First-principles data

| Formula | Space group | Case | Theory | Remark | Result | measured |
|---|---|---|---|---|---|---|
| Mg4Te3Se | Amm2 | - | PBEsol | - | lowest optical phonon at the zone centre (negative if imaginary) 13.53 cm⁻¹; mean electronic relative permittivity 5.215; long-wavelength refractive index (mean over directions) 2.284 | - |
| Be3Cd3S5Se | P3m1 | - | PBEsol | - | lowest optical phonon at the zone centre (negative if imaginary) 26.33 cm⁻¹; mean electronic relative permittivity 6.098; mean lattice thermal conductivity at 300 K 4.551 W/(m K); lattice thermal conductivity across the c axis at 300 K 5.798 W/(m K); mean lattice thermal conductivity at 300 K with a single isotope of each element 4.711 W/(m K); long-wavelength refractive index (mean over directions) 2.469 | - |
| CoAuS2 | R-3m | - | PBEsol | - | bulk modulus 127 GPa | - |
| MgSrS2O8 | R-3 | +1.5% (0001) biaxial strain | HISS | - | lowest optical phonon at the zone centre (negative if imaginary) 82.20 cm⁻¹ | - |
| PtHf2S5Se | P3m1 | uniaxially strained by -1% along [1-100] | HSE06+D3(BJ) | without LO-TO splitting | highest zone-center phonon 358 cm⁻¹ | - |
| Al2SeSBr2 | P-1 | at the lattice parameters of Al2SeSCl2 | HSE06+D3 | - | theoretical band gap 4.3 eV | - |
| Sc3MgO | Pm-3m | - | PBEsol | - | lowest optical phonon at the zone centre (negative if imaginary) 200.7 cm⁻¹ | - |
| Ag5Pt | Cmmm | - | r2SCAN | without LO-TO splitting | highest zone-center phonon 172 cm⁻¹ | - |
| GaRh2Ti | P4/mmm | - | HSE06 | - | density of states within about 0.2 eV of the Fermi level 0.354 states/eV per atom; mean Fermi velocity 5.919 10⁵ m/s | - |
| Al4InAs4Sb | R3m | - | r2SCAN | without LO-TO splitting | highest zone-center phonon 381 cm⁻¹ | - |
| In5Sb3S3 | Pmm2 | at the lattice parameters of In5Sb3Se3 | LAK | - | theoretical smallest direct gap 0.310 eV | - |
| Ga2InAlS4Se2 | P1 | - | SevenNet-0+D3(BJ) (machine-learned potential) | - | formation energy -0.8 eV per atom | - |
| VPd7 | I4/mmm | -1% uniaxial strain along [110] | PBEsol | - | volume 14 Å³ per atom | - |
| NbZrP2 | R3m | - | SCAN | - | formation energy -1.2 eV per atom | - |
| SnMgNa2Br6 | R3 | - | MACE-MPA-0 (machine-learned potential) | without LO-TO splitting | highest zone-center phonon 186 cm⁻¹ | - |
| CdZnSr2O2Se2 | Cm | - | SevenNet-0 (machine-learned potential) | - | formation energy -1.7 eV per atom | - |
| LiKO | P4/nmm | - | B3PW91 | - | theoretical band gap 5.2 eV | - |
| Mn (manganese) | R-3m | - | SCAN | - | density of states within about 0.2 eV of the Fermi level 1.251 states/eV per atom; mean Fermi velocity 2.936 10⁵ m/s | - |
| Al4CO4 (aluminum tetraoxycarbide) | Cmc2_1 | +0.5% (001) biaxial strain | HSE06 | - | theoretical smallest direct gap 5.313 eV | - |
| Pd3Pt | I4/mmm | - | WC | - | formation energy 0.0 eV per atom | - |
| PtSnHf2Se8 | P2/m | uniaxially strained by -2.4% along [100] | r²SCAN+rVV10 | - | density of states within about 0.4 eV of the Fermi level 0.196 states/eV per atom; energy relative to the unstrained cell 3.350 meV/atom; uniaxial stress, positive in tension -1.900 GPa | - |
| ZnSn2O5 | Cmcm | - | HSE06 | - | theoretical smallest direct gap 3.037 eV | - |
| zinc silicate-III | - | +0.5% (010) biaxial strain | PBEsol | - | volume 12 Å³ per atom | unstrained Zn2SiO4 (R-3): volume = 12.52 Å³/atom (diffraction) |
| GaNi8 | I4/mmm | - | r2SCAN | doubtful: two programs disagree under PBEsol | density 9.252 g/cm³ | - |